Simulation summary

Within DFT-PBEsol, ferroelectric LiNbO3 (space group R3c) is found to have a low-frequency dielectric constant of 38.6. In experiments on it, the static permittivity is 28 (single crystal, along polar axis).
Within DFT-PBEsol, Y2InN3 (space group P-3m1) (on the lattice of Sc2InN3) is found to have a low-frequency dielectric constant of 29.3.
Within DFT-r2SCAN, KBiTe₂ (space group R-3m) (under biaxial strain of +0.8% in the (0001) plane) is found to have a low-frequency dielectric constant of 37.0.
Na₂PtO₂ (space group Immm) (under uniaxial strain of +0.5% in the [001] direction) was studied in DFT-r2SCAN, where its low-frequency dielectric constant equals 8.2.
ScAlN₂ (space group P-4m2) was studied in DFT-PBEsol, where its low-frequency dielectric constant equals 11.1.
YSc₂InN₄ (space group P2/m) (+1% uniaxial deformation along [001], cell otherwise fixed) was studied in DFT-PBE (remark: doubtful), where its low-frequency dielectric constant equals 61.7.
Within DFT-PBEsol, PbSnO₃ (space group P4mm) (using the PbTiO₃ cell parameters) is found to have a low-frequency dielectric constant of 111.6. In experiments on unstrained PbSnO3 (phase not stated), the static permittivity is 12 (ceramic, 293 K, at 1 MHz).
Cs₂PtBr₆ (space group Fm-3m) (using the Cs₂PtCl₆ cell parameters) was studied in DFT-PBEsol (remark: doubtful), where its low-frequency dielectric constant equals 6.8.
Mg₃ZnO₄ (space group Pm-3m) (at a pressure of 10 GPa) was studied in DFT (LDA), where its low-frequency dielectric constant equals 10.6.
TiSiC₂ (space group P6₃mc) was studied in DFT-PBEsol (remark: doubtful), where its low-frequency dielectric constant equals 19.5.
KNbO₃ (space group P4mm) (-2.25% uniaxial deformation along [110], cell otherwise fixed) was studied in DFT-r2SCAN, where its low-frequency dielectric constant equals 494.2. In the lab, unstrained KNbO3 (Amm2) shows a static permittivity of 1000 (single crystal, component paired with r42).
Within DFT (LDA), AlBN₂ (space group P3m1) (at a pressure of 4 GPa) is found to have a low-frequency dielectric constant of 9.8.
Within DFT-PBE, tetragonal ZrOS (space group P4/nmm) (under biaxial strain of +1% in the (001) plane) (remark: doubtful) is found to have a low-frequency dielectric constant of 24.1.
ScInGaN₃ (space group P3m1) was studied in DFT-PBE (remark: doubtful), where its low-frequency dielectric constant equals 13.5.
Within DFT-PBE, cubic ZnS (at a pressure of 3 GPa) is found to have a low-frequency dielectric constant of 8.9. As measured, ZnS (F-43m) at ambient pressure has a static permittivity of 8.9 (300 K, oscillator fit to infrared reflectivity).
Within DFT-PBEsol, KO₃Cl (space group Pnma) is found to have a low-frequency dielectric constant of 5.1. Experiment gives KO3Cl (P21/m) a static permittivity of 5.1 (298 K, at 60 MHz).
Within DFT-PBEsol, InGa₃Al₂P₆ (space group P3m1) (remark: doubtful) is found to have a low-frequency dielectric constant of 12.0.
Within DFT-PBE, quartz (SiO₂) (space group P3₂21) (under biaxial strain of -0.8% in the (0001) plane) is found to have a low-frequency dielectric constant of 4.6. In the lab, unstrained SiO2 (quartz, P3121) shows a static permittivity of 4.5 (at 1.8 GHz).
GeSi₃O₈ (space group Cmmm) (under biaxial strain of +1.6% in the (001) plane) was studied in DFT-PBEsol, where its low-frequency dielectric constant equals 12.9.
GeSiC₂ (space group P-6m2) (under uniaxial strain of +1% in the [0001] direction) was studied in r2SCAN+D3(BJ), where its low-frequency dielectric constant equals 10.9.
Within DFT-PBE, wurtzite CdTe (space group P6₃mc) (remark: doubtful) is found to have a low-frequency dielectric constant of 12.2. As measured, CdTe (zincblende, F-43m) has a static permittivity of 10.2 (300 K).
CaBr₂ (space group P-3m1) was studied in PBE+D3(BJ), where its low-frequency dielectric constant equals 5.6.
Within DFT-PBEsol, hexagonal GeO₂ is found to have a low-frequency dielectric constant of 6.4. Experiment gives GeO2 (P42/mnm) a static permittivity of 14.5 (single crystal, in the basal plane, infrared reflectance).
LiOH (space group R3m) (under uniaxial strain of -4.5% in the [0001] direction) was studied in DFT-r2SCAN, where its low-frequency dielectric constant equals 7.7.